DFT results

PBE+SOC run on iridium (space group Fd-3m) (remark: doubtful: it includes the strain energy of another functional's geometry) finished: energy relative to the fcc structure = 722.2 meV/atom
PBEsol run on Hf4CN2 (space group Cmme) finished: density of states within about 0.4 eV of the Fermi level = 0.467 states/eV per atom
PBEsol run on silver sulfide (space group Cmcm), (001) in-plane biaxial strain of -1.5% finished: volume = 19.3 Å³ per atom; vs expt.: unstrained Ag2S (P21/c): volume = 18.90 Å³/atom (diffraction)
PBEsol run on MnRu6Al (space group P4/mmm) finished: volume = 13.1 Å³ per atom
PBE run on SnCO4 (space group P4/nbm) finished: calculated band gap = 0.00 eV
PBEsol run on ordered W0.75Mo0.25Si2 (space group P2/m) finished: formation energy = -0.48 eV per atom
WC run on CoNiCu2 (space group Imm2) finished: calculated band gap = 0.00 eV
PBE run on CaNiPCl (space group I-4m2) finished: volume = 20.5 Å³ per atom